Computed values

GeF3(NMe2), 200 °C | B3LYP-D3(BJ) saddle energies with OrbMol vibrations in transition-state theory | log10 of the selectivity for oxide 0.73
Sc₃Re (space group Fm3̄m), (111) face | DFT-PBE (remark: perhaps lowered by a distortion) | surface energy 0.96 J/m²
NaF (space group P63/mmc) | DFT-r2SCAN | calculated least direct gap 7.18 eV [measured: NaF (Fm-3m): band gap 11.5 eV]
CaHf₄Pd₃ (space group P4/mmm) | DFT-r2SCAN | net moment 0.00 μB per atom
sodium hexachlorohafnate (space group R3̄) | r2SCAN+rVV10 | density 3.18 g/cm³ | energy above competing phases 8 meV/atom | cohesive energy 4.06 eV/atom
gallium-doped 4H-SiC with a doping concentration of 10^18.05 cm⁻³, grown at 1400 °C and anion share 1 | VASP (PBEsol) (remark: in holes, at the solubility limit) | log10 of the doping limit per cm³ 17.89
BAs doped to 10^19.2 cm⁻³ with beryllium, grown at 900 °C in 10^−2 bar of hydrogen with the anion chemical potential a fraction 0.2 of the way from the anion-poor to the anion-rich limit, and subsequently annealed at 900 °C | HSE06 (33% exact exchange in cubic BN) defect energies in mass action | log10 of the holes per cm³ 19.20 | log10 of the solubility per cm³ 19.06 | supersaturation 0.0679 eV
BaLuScTe₄ (space group Pnma) | the study of doping limits (r2SCAN+rVV10, against HSE06's band edges) | p-type doping limit above the valence-band top -0.65 eV | n-type doping limit below the conduction-band bottom -0.55 eV
RaBaCuSi (space group Pmmn) | DFT-r2SCAN | net moment 0.00 μB per atom
OsIr2B2 (space group I4/mmm) | DFT-r2SCAN | density 17.68 g/cm³ | energy above competing phases 214 meV/atom | cohesive energy 6.97 eV/atom | states at Fermi level 0.54 per eV per atom
3C-SiC:Al ([Al] = 10^16.5 cm⁻³, growth temperature 1200 °C, anion share 1) | VASP (PBEsol with hybrid band edges) | log10 of the holes per cm³ 16.49 | acceptor level 0.0839 eV | supersaturation -0.825 eV
ReMn₂Os₅ (space group Amm2) | DFT-r2SCAN | volume 13.7 Å³ per atom
LiMgInF₆ (space group P321), (112̄0) face, against: InP | r2SCAN+rVV10 | semilocal ionisation energy 10.10 eV | semilocal electron affinity 3.86 eV
HfZrBr₄Cl₄ (space group P2/c) | r2SCAN+rVV10 | net moment 0.00 μB per atom
Hf₂GeO₆ (space group I4₁/a) | DFT-r2SCAN | volume 10.7 Å³ per atom
cesium tin fluoride (space group R3m) | r2SCAN+rVV10 | volume 21.9 Å³ per atom [measured: CsSnF3 (P21/c): volume 22.72 Å³/atom (296 K, diffraction)]
Cs₂Cd₂O₃ (space group C2/m) | DFT-HSE06 | calculated band gap 2.23 eV
Sr3P6O6N8 (space group P-3) | DFT-r2SCAN | net moment 0.00 μB per atom
Lu₃InTe₅ (space group P2₁/m) | r2SCAN+rVV10 | volume 32.9 Å³ per atom
CsLiY₂O₄ (space group P6₃mc) | DFT-r2SCAN | energy of formation -2.98 eV per atom
BiBrCl₆ (space group C2), (111) face | vdW-DF3-opt2 | surface energy 0.15 J/m²
Ba₃SbO (space group Pm3̄m) | r2SCAN+rVV10 | calculated band gap 0.00 eV
KNa₂RhH₄ (space group I4/m) | DFT-r2SCAN | volume 13.7 Å³ per atom
Pb₃ZnTiGe₄O₁₄ (space group C2) | DFT-r2SCAN | density 6.58 g/cm³ | cohesive energy 4.91 eV/atom
GaAlO₃ (space group Pna2₁) | DFT-r2SCAN | binding energy of a hydrogen-like donor 44.55 meV | orbital radius of a hydrogen-like donor 13.6 Å | static permittivity that screens a point charge 11.8
AcCuSe₂ (space group P2₁/c) | DFT-r2SCAN | volume 25.1 Å³ per atom
LaIrZnGeSb (space group P4/nmm) | DFT-r2SCAN | volume 21.5 Å³ per atom
KIr₂P₂ (space group I4/mmm) | DFT-r2SCAN | net moment 0.00 μB per atom
Hf₂Sb₃Te (space group P4/nmm), (001) face | r2SCAN+rVV10 | work function 4.42 eV
BaPaRhIr (space group P2₁/m), (001) face | DFT-r2SCAN | surface energy 0.44 J/m²
Si: silicon with 2 Pt and 2 H added, in charge state −2, structure 4dc71c | Our DFT code (PBEsol) | energy from the start -0.53 eV
HfRh3B (space group Pm-3m) | r2SCAN+rVV10 | energy of formation -0.81 eV per atom